Computed values

Be2GeSiP4 [I-4] / DD-RSH-CAM with spin-orbit coupling / calculated VBM–CBM gap: 1.65 eV
C₂GaZr₃ [P6₃/mmc] / DFT-r2SCAN / calculated VBM–CBM gap: 0.00 eV
Cd₅S₄Te [P3m1] / r2SCAN+rVV10 (remark: without spin-orbit coupling) / calculated VBM–CBM gap: 0.12 eV [expt.: CdS0.8Te0.2 (alloy): optical gap = 2.0 eV (film, direct allowed transition, Tauc plot)]
SSb [Pbcn] / DFT-HSE06 / calculated VBM–CBM gap: 1.10 eV
Bi₂₄MoSb₇Te₄₈ [Cm] / DFT-HSE06 / calculated VBM–CBM gap: 0.94 eV
O₆₄SbSr₂₄V₁₅ [R3m] / DFT-r2SCAN / calculated VBM–CBM gap: 4.07 eV
CdSeO3 [Pnma] / DFT-HSE06 / calculated VBM–CBM gap: 4.76 eV
MgCdZn2O4 [I-42m] / G0W0 with spin-orbit coupling / calculated VBM–CBM gap: 2.89 eV
Mg2Si [Fm-3m] / HSE06 with spin-orbit coupling / calculated VBM–CBM gap: 0.55 eV [expt.: band gap = 0.77 eV (antifluorite, 0 K, indirect)]
Cs4BaCl6 [R-3c] / DFT-HSE06 / calculated VBM–CBM gap: 6.37 eV
Ga₂SnTe [I-42d] / DFT-HSE06 / calculated VBM–CBM gap: 0.68 eV
O₄SnZr [P2/c] / DFT-r2SCAN / calculated VBM–CBM gap: 4.12 eV
Ga₃Ge₂NbO₁₄Sr₃ [P321] / DFT-HSE06 / calculated VBM–CBM gap: 5.19 eV
Ir₂MgO₆ [P4₂/mnm] / DFT-r2SCAN / calculated VBM–CBM gap: 0.00 eV
RhTcZr₂ [Fm-3m] / DFT-r2SCAN / calculated VBM–CBM gap: 0.00 eV
Fe₅Ge [P-3m1] / DFT-r2SCAN / calculated VBM–CBM gap: 0.00 eV
AsS₆Sb₃ [Pmc2₁] / DD-r2SCANH with spin-orbit coupling / calculated VBM–CBM gap: 1.42 eV
MgO / DFT-HSE06 / calculated VBM–CBM gap: 6.68 eV [expt.: band gap = 7.8 eV]
Zr3WN6 [Iba2] / DFT-HSE06 / calculated VBM–CBM gap: 2.43 eV
B₄S₇Sr [Pmn2₁] / DFT-HSE06 / calculated VBM–CBM gap: 3.87 eV
SrCu2GeSe4 [Ama2] / HSEsol / calculated VBM–CBM gap: 1.80 eV
Bi₂OSe₂ [P4/nmm] / DFT-HSE06 / calculated VBM–CBM gap: 1.10 eV
Ba4Au7AlF32 [P1] / DFT-HSE06 / calculated VBM–CBM gap: 4.45 eV
NbO2 [I41/a], no spin / DFT-r2SCAN / calculated VBM–CBM gap: 0.51 eV [expt.: NbO2 (distorted rutile, body-centred tetragonal, I41/a): band gap = 0.88 eV (film, resistance versus temperature)]
Cu₂Se₄SiZn [I-4] / r2SCAN+rVV10 / calculated VBM–CBM gap: 1.15 eV [expt.: Cu2Se4SiZn (wurtz-stannite, Pmn21): band gap = 2.2 eV (300 K, indirect)]
MgO₂Sr [P3₁21] / DFT-r2SCAN / calculated VBM–CBM gap: 3.87 eV
Mg3In [R-3m] / r2SCAN+rVV10 / calculated VBM–CBM gap: 0.00 eV [expt.: Mg3In (AuCu3 type, Pm-3m): band gap = 0 eV (a metal, no gap)]
CdCu₄S₈Sn₂Zn [P-42m] / DFT-HSE06 / calculated VBM–CBM gap: 1.24 eV
Hf7OsO16 [Fm-3m] / r2SCAN0 / calculated VBM–CBM gap: 4.55 eV
Cd₄SSe₂Te [I-42m] / DD-RSH-CAM with spin-orbit coupling / calculated VBM–CBM gap: 1.86 eV
Cd3TeSe2 [Cmc21] / DD-r2SCANH with spin-orbit coupling / calculated VBM–CBM gap: 1.74 eV
Ag₁₆Al₁₅BiSe₂₄Te₈ [P1] / HSEsol / calculated VBM–CBM gap: 1.90 eV